Calculated properties

At the DFT-PBE level, rhombohedral Cd₂SSe (R3̄m, #166) shows a V/N of 22.1 Å³/atom.
According to DFT-PBE, neutral Mn(Sn) in ilmenite-type MnSnO₃ (R3̄, #148) (40-atom supercell, referenced to the pure elements) has a defect formation enthalpy ΔH_f of -0.27 eV.
According to DFT (LDA), trigonal In₂GaP₂Bi (P3m1, #156) (with -1% equibiaxial strain parallel to (0001) in the ordered crystal's frame) has a D(E) averaged from about 0.4 eV below to about 0.4 eV above E_F of 0.074 states/eV per atom.
At the DFT-PBE level, hexagonal Mn₂SbAs (P6̄m2, #187) shows a magnetization M of 1.48 μ_B/atom.
At the DFT-PBEsol level, the (110) surface of TiPdSi (F-43m) (6.2 Å film) shows an E_vac − E_F of 4.20 eV.
At the DFT (LDA) level, an isolated sheet of tetragonal AuI (P4₂/ncm, #138) (1-layer) shows a hole effective mass (harmonic mean over directions) of 0.406 m₀.
According to DFT-r2SCAN, a (112̄0) slab of hexagonal CdTe (9.2-Å-thick slab) has a conduction band minimum below the vacuum level of 3.62 eV. Experimentally, CdTe (F-43m) has an electron affinity of 4.28 eV.
According to DFT-r2SCAN, neutral Al(Ga) (site 3 of 3) in trigonal In₄Ga₃AlN₈ (P3m1, #156) (48-atom supercell) has an avg. 1NN radial relaxation around the defect (+ outward, − inward) of -0.057 Å and a largest displacement magnitude among host-lattice atoms of 0.057 Å.